Simulation summary

Ta2SiS2, nanosheet
functional: PBE+D3(BJ)
unit cell dimension a: 3.504 Å
⟨d_NN⟩: 2.505 Å
geometric thickness (center to center of the outermost atoms): 5.921 Å

Ga2PAs in Cm, No. 8
functional: PBEsol
average distance from As to its 4 nearest neighbors: 2.431 Å

vacancy-ordered double perovskite WCs2Cl6
functional: PBEsol
unit cell dimension a: 10.14 Å
density: 4.218 g cm⁻³
⟨d_NN⟩: 2.636 Å
average Cl nearest-neighbor distance: 2.364 Å
measured: a = 10.245 Å (293 K, diffraction)

ZrS2, nanosheet, two layers, parallel, S over S
functional: HSEsol
calculated band gap: 1.73 eV

A15 SnNb3
functional: r²SCAN
unit cell dimension a: 5.304 Å
density: 8.847 g cm⁻³
⟨d_NN⟩: 2.730 Å
average distance from Sn to its 12 nearest neighbors: 2.965 Å
measured: a = 5.293 Å (A15, cubic phase), density 8.95 g/cm³ (Cr3Si type)

AlGaN2 in Pmn21, 2 + 2 superlattice
functional: PBE
remark: doubtful
directionally averaged hole effective mass (harmonic mean): 0.876 m_e

NaRbH2O2 in Pm, No. 6
functional: PBEsol
remark: doubtful
directionally averaged hole effective mass (harmonic mean): 1.639 m_e

SnTiLaNaO6 in P4mm, No. 99, 1 + 1 superlattice
functional: r²SCAN
calculated band gap: 2.40 eV

TiNbSr2O6 in P4/mmm, No. 123
functional: SevenNet-0 (machine-learned potential)
formation energy from the elements: -2.99 eV per atom

Co2GeSi in P21/m, No. 11
functional: SCAN
density of states within about 0.4 eV of the Fermi energy: 0.335 states/eV per atom
spin polarization P close to the Fermi level: -13.50 %
largest atomic spin magnetic moment: 0.677 μ_B

TiZrN2 in C2/m, No. 12
functional: LDA
cell volume per atom: 10.4 Å³ per atom

LaLu2AlO6 in R3
functional: PBEsol
cell volume per atom: 13.0 Å³ per atom

GaAlSb2 in P3m1, No. 156
functional: PBE
density: 4.690 g cm⁻³
⟨d_NN⟩: 2.691 Å
unit cell dimension a: 4.389 Å
c lattice constant: 7.222 Å
average distance from Al to its 4 nearest neighbors: 2.695 Å

TaSTe, nanosheet
functional: LDA
calculated band gap: 0.00 eV

HfSSe, sheet, two layers, parallel, S over Hf
functional: PET-MAD-S 1.6+D3(BJ) (machine-learned potential)
bilayer binding energy: 0.325 J/m^2

TiNbRu2 in P4/mmm
functional: PBEsol
density of states within about 0.4 eV of the Fermi energy: 0.730 states/eV per atom

EuCd2Sb2 in P-3m1
functional: LDA
net spin moment: 1.39 μB per atom
measured: saturation moment per atom 1.39 μB (trigonal layered, CaAl2Si2 type, single crystal, 1.8 K, SQUID magnetization)

AlGa2InO6 in R3, No. 146
functional: MACE-MPA-0 (machine-learned potential)
cell volume per atom: 10.4 Å³ per atom

Zn4S2TeSe in P-4m2, No. 115, 2 + 2 superlattice
functional: SevenNet-l3i5 (machine-learned potential)
cell volume per atom: 23.3 Å³ per atom

Si
functional: LDA+SOC
calculated band gap: 0.46 eV
measured: band gap 1.12 eV (adamantine, 300 K)

Ti2Ni2SiGe in R3m, 1 + 1 superlattice
functional: PBE
directionally averaged hole effective mass (harmonic mean): 0.960 m_e

PtNiFe6 in P4/mmm, No. 123, 1 + 1 superlattice
functional: PET-OMat-S (machine-learned potential)
remark: doubtful: it relaxed to a cell whose proportions differ from the given one's by over 8%
formation energy from the elements: -0.02 eV per atom

SnGeSi2O8 in Pm, No. 6, 2 + 2 superlattice
functional: r²SCAN
remark: doubtful: it includes the strain energy of another functional's geometry
formation energy from the elements: -2.28 eV per atom

SnZrS2Se2 in P2221, No. 17, 2 + 2 superlattice
functional: PBE
cell volume per atom: 33.7 Å³ per atom